Simulation summary

Within PET-OMat-S (machine-learned potential), Zn2CdP2 [No. 111] is found to have a cell volume per atom of 20.6 Å³ per atom.
Within PBE+U, V2KO5 [No. 59] is found to have a cell volume per atom of 15.5 Å³ per atom.
ErNi3P2 [P6/mmm] was studied in DFT (PBE), where its cell volume per atom equals 13.5 Å³ per atom.
Within PET-OMat-S (machine-learned potential), delta′-NbN is found to have a cell volume per atom of 11.1 Å³ per atom. Experimentally, it has a volume of 10.55 Å³/atom (diffraction).
BiNaCs2Br6 [No. 225] was studied in SCAN, where its cell volume per atom equals 37.2 Å³ per atom.
Within PBE+D3(BJ), Ti3O4Te2 [No. 164] is found to have a cell volume per atom of 15.2 Å³ per atom.
MnCoNi6 [P4/mmm] (-1% uniaxial strain along [110]) was studied in MEAM (force field), where its cell volume per atom equals 11.1 Å³ per atom.
Within PET-MAD-S 1.6 (machine-learned potential), Si5C3Ge2 [No. 160] is found to have a cell volume per atom of 13.9 Å³ per atom.